With PET-OMat-S (machine-learned potential), we obtain for PbSnSSe [Pmm2] (-1.5% biaxial strain in the (001) plane) a volume per atom of 28 Å³/atom.
Calculations on ZrTi3Si4 [Pmmm] with PBEsol yield a volume per atom of 15 Å³/atom.
Calculations on CuAsF4 [Cmmm] with PBE yield a volume per atom of 14 Å³/atom.
Calculations on Ge7Si [Pmn21] with PBEsol yield a volume per atom of 22 Å³/atom.
Calculations on KScHf2O6 (potassium scandium hafnium oxide) [P4/mmm] with PBE yield a volume per atom of 13 Å³/atom.
As measured, unstrained MnSe (P63mc) has a volume of 24.70 Å³/atom (diffraction). With PBEsol, we obtain for MnSe (manganese(II) selenide) [Cmc21] (-2% uniaxial strain parallel to [010]) a volume per atom of 23 Å³/atom.
With PET-OMAD-S (machine-learned potential), we obtain for LiLaAg2 intermetallic [P4/mmm] (-1.6% uniaxial strain parallel to [110]) a volume per atom of 23 Å³/atom.
In experiments on ZrSiS (P4/nmm), the volume is 16.86 Å³/atom (diffraction). Calculations on ZrSiS [P4/nmm] with PBEsol yield a volume per atom of 17 Å³/atom.
Calculations on La3TaO7 (lanthanum tantalum oxide) [Cmmm] (-0.5% (001) biaxial strain) with MACE-MPA-0 (machine-learned potential) yield a volume per atom of 15 Å³/atom.
With r2SCAN, we obtain for 211 MAX phase Nb2AlC a volume per atom of 15 Å³/atom.
Calculations on Ge2STe [P4/mmm] with optB88-vdW yield a volume per atom of 25 Å³/atom.
In experiments on unstrained NiCl2 (R-3m), the volume is 20.31 Å³/atom (diffraction). Calculations on CdCl2-type nickel dichloride [R-3m] (-2% (0001) biaxial strain) with PBE+D3(BJ) yield a volume per atom of 19 Å³/atom.
With r2SCAN, we obtain for Cu3In4 [I4/mmm] (+1.5% biaxial strain in the (100) plane) a volume per atom of 20 Å³/atom.
In experiments on unstrained CsGaS2 (C2/c), the volume is 30.83 Å³/atom (diffraction). Calculations on CsGaS2-mC16 [C2/c] (-0.5% uniaxial strain along [010]) with PBE yield a volume per atom of 33 Å³/atom.
Calculations on Pb2ZrNbO6 (lead zirconium niobium oxide) [P4/mmm] with SevenNet-l3i5 (machine-learned potential) yield a volume per atom of 14 Å³/atom.
Calculations on CoSi [F-43m] with GFN1-xTB (tight binding) yield a volume per atom of 17 Å³/atom.